Compound  Symmetry  Case  lab value  Method  Remark  Result
diamond cubic Si  Fd-3m  -  -  GFN1-xTB (tight binding)  -  maximum zone-centre phonon frequency ω_max of the modelled cell 440.4 1/cm
wurtzite magnesium telluride (11-20)  P63mc  11.4 Å thick film  bulk MgTe (β, wurtzite, P63mc): band gap 3.49 eV (direct)  PW91  -  calculated direct band gap 2.686 eV
hexagonal TiZr5O6  P-6  -  -  DFT (PBE)  -  ΔH_f -2.64 eV per atom
antifluorite Mg2Ge  Fm-3m  -  shear modulus 46.9 GPa (single crystal, isotropic average of measured single-crystal elastic constants), C11 118 GPa (single crystal, 298 K, adiabatic), C12 23 GPa (single crystal, 298 K, adiabatic), C44 47 GPa (single crystal, 298 K, adiabatic)  r2SCAN meta-GGA  -  VRH shear modulus G 49.84 GPa; VRH Young's modulus 115.7 GPa; elastic tensor component C11 125.5 GPa; elastic tensor component C12 22.57 GPa; elastic tensor component C44 48.80 GPa; Poisson's ratio from the Hill-averaged bulk and shear moduli 0.161
GeSb2Se4  R-3m  (11-20) surface, 5.7 Å film  -  PET-OMAD-S (machine-learned potential)  doubtful: the cell's symmetry or starting geometry may have kept it from a lower structure  surface energy σ 0.25 J/m^2
cupric oxide  -  film, in (101) orientation,, thickness ≈ 8 Å, S substituted for the outermost O  -  AM05  -  work function 5.45 eV
rhombohedral AlInCdO4  R3m  -  -  SevenNet-l3i5 (machine-learned potential)  -  volume per atom 12.7 A^3/atom
cubic ordered Cs0.25Rb0.75Au  Im-3m  -  -  DFT-LDA  -  volume per atom 30.8 A^3/atom
HgZnS2  P3m1  (11-20) surface, 5.9 Å film  -  DFT (PBE)  -  calculated electronic band gap 1.88 eV
wurtzite gallium arsenide (10-10)  -  3.5 Å thick film  GaAs (cubic, F-43m): electron affinity 4.07 eV  DFT (PBE)  -  electron affinity (EA) 3.64 eV
trigonal Al5ScN6  P31m  -  -  DFT (PBE)  -  Debye temperature from elastic constants 812.7 K
CuAu-type BiLi  -  -  -  AM05  -  density of electronic states g(E) within roughly 0.2 eV on either side of the Fermi level 0.328 states/eV per atom; mean magnitude of the group velocity on the Fermi surface 13.66 10⁵ m/s